{"formula": "tetragonal Zr2Sb", "sg": "P4/nmm", "xc": "HSEsol", "cell volume per atom [A^3/atom]": 21.8}
{"formula": "orthorhombic ZnMgNaKP2", "sg": "Pmm2", "xc": "mBEEF", "cell volume per atom [A^3/atom]": 22.3}
{"formula": "monoclinic Cd4SeS2Te", "sg": "Cm", "xc": "Stillinger-Weber (force field)", "cell volume per atom [A^3/atom]": 27.7}
{"formula": "hexagonal NiLaGe", "sg": "P-6m2", "xc": "hybrid DFT (HSE06)", "cell volume per atom [A^3/atom]": 21.2}
{"formula": "orthorhombic NbWTa", "sg": "Amm2", "xc": "DFT (r2SCAN)", "cell volume per atom [A^3/atom]": 17.2}
{"formula": "NbIrPb", "sg": "F-43m", "xc": "optB88-vdW", "cell volume per atom [A^3/atom]": 21.5}
{"formula": "MgCd3HgSeTe4", "sg": "Cm", "xc": "hybrid DFT (HSE06)", "cell volume per atom [A^3/atom]": 33.7}
{"formula": "Ti4N3", "sg": "Cmmm", "case": "-1.5% uniaxial strain along [010]", "xc": "HSEsol", "cell volume per atom [A^3/atom]": 10.3}
{"formula": "monoclinic Hg3CdSSe2Te", "sg": "Cm", "xc": "PET-OMat-S (machine-learned potential)", "cell volume per atom [A^3/atom]": 31.0}
{"formula": "MgH2CdO2Cl2", "sg": "P3m1", "xc": "DFT (r2SCAN)", "cell volume per atom [A^3/atom]": 14.1}
{"formula": "cubic PbRhTiLi", "sg": "F-43m", "case": "5 GPa", "xc": "hybrid DFT (HSE06)", "cell volume per atom [A^3/atom]": 15.3}
{"formula": "cubic SnAgPdZr", "sg": "F-43m", "xc": "hybrid DFT (HSE06)", "cell volume per atom [A^3/atom]": 18.6}
{"formula": "orthorhombic Zn3CdSTe3", "sg": "Amm2", "xc": "DFT-PBEsol", "cell volume per atom [A^3/atom]": 27.0}
{"formula": "hexagonal Pd2B", "sg": "P6_3/mmc", "expt.": "Pd2B (Pnnm): volume = 12.47 Å³/atom (diffraction)", "xc": "hybrid DFT (HSE06)", "cell volume per atom [A^3/atom]": 12.4}
{"formula": "monoclinic CdHg2SeTe2", "sg": "Cm", "xc": "PET-OMat-S (machine-learned potential)", "cell volume per atom [A^3/atom]": 34.6}
{"formula": "Ca6ZrSe8", "sg": "Fm-3m", "case": "at 2 GPa", "xc": "r2SCAN+D3(BJ)-ATM", "cell volume per atom [A^3/atom]": 25.8}
{"formula": "InScO2", "sg": "C2/m", "xc": "DFT (LDA)", "cell volume per atom [A^3/atom]": 14.9}
{"formula": "Ge3Si", "sg": "P-4m2", "xc": "Tersoff (force field)", "cell volume per atom [A^3/atom]": 21.9}
{"formula": "trigonal RuNb3TaN5", "sg": "P3m1", "xc": "PET-OMat-S (machine-learned potential)", "cell volume per atom [A^3/atom]": 11.0}
{"formula": "CuZnAs", "sg": "Cmcm", "xc": "r2SCAN+rVV10", "cell volume per atom [A^3/atom]": 16.2}
{"formula": "zinc blende BAs", "case": "12 GPa", "expt.": "BAs (F-43m) at ambient pressure: volume = 13.63 Å³/atom (diffraction)", "xc": "DFT-PBEsol", "cell volume per atom [A^3/atom]": 12.6}
{"formula": "monoclinic Al2CaSrSi2O8F2", "sg": "C2", "xc": "mBEEF", "cell volume per atom [A^3/atom]": 11.2}
{"formula": "monoclinic Ta2HfSc3P6", "sg": "C2/m", "xc": "DFT (r2SCAN)", "cell volume per atom [A^3/atom]": 17.5}
{"formula": "orthorhombic SiC", "sg": "Cmmm", "case": "2 GPa", "expt.": "SiC (R3m) at ambient pressure: volume = 10.33 Å³/atom (diffraction)", "xc": "HSE06+D3(BJ)", "cell volume per atom [A^3/atom]": 13.9}
{"formula": "tetragonal AgCaSi3", "sg": "I4mm", "xc": "DFT (r2SCAN)", "cell volume per atom [A^3/atom]": 18.7}
{"formula": "tetragonal ZnAuY4", "sg": "P4/mmm", "xc": "SevenNet-0 (machine-learned potential)", "cell volume per atom [A^3/atom]": 26.6}
{"formula": "monoclinic In2PAs", "sg": "C2/m", "xc": "DFT-PBEsol", "cell volume per atom [A^3/atom]": 27.0}
{"formula": "HfAu2Zn", "sg": "Fm-3m", "xc": "SCAN", "cell volume per atom [A^3/atom]": 17.1}
{"formula": "HgBi2F8", "sg": "C2/m", "xc": "SevenNet-l3i5 (machine-learned potential)", "cell volume per atom [A^3/atom]": 16.5}
{"formula": "SrMoF6", "sg": "P312", "case": "+1.6% biaxial strain in the (11-20) plane", "xc": "PET-OMat-S (machine-learned potential)", "cell volume per atom [A^3/atom]": 18.0}
{"formula": "Au3NbTe4", "sg": "P-43m", "xc": "DFT-PBEsol", "cell volume per atom [A^3/atom]": 29.7}
{"formula": "orthorhombic Ag2GeSe2Te", "sg": "Imm2", "xc": "DFT-PBEsol", "cell volume per atom [A^3/atom]": 26.7}